First-principles data

Task: estimate the r²SCAN+rVV10 result for Se7 Te1 Zr4 in P3m1, no. 156.
Answer: density 5.46 g/cm³, energy above competing phases 6 meV/atom and cohesive energy 5.28 eV/atom

Task: estimate the r2SCAN result for Ag15 Cd4 O20 in R3, no. 146.
Answer: magnetic moment 0.00 μB per atom

Task: estimate the r²SCAN+rVV10 result for ThS in Fm-3m.
Answer: volume 23.2 Å³ per atom
In experiments on it, the volume is 22.93 Å³/atom (diffraction).

Task: estimate the HSE06 result for F6 Nd1 Pr1 in Pmc21, no. 26 (remark: 4f levels left out).
Answer: computed band gap 9.99 eV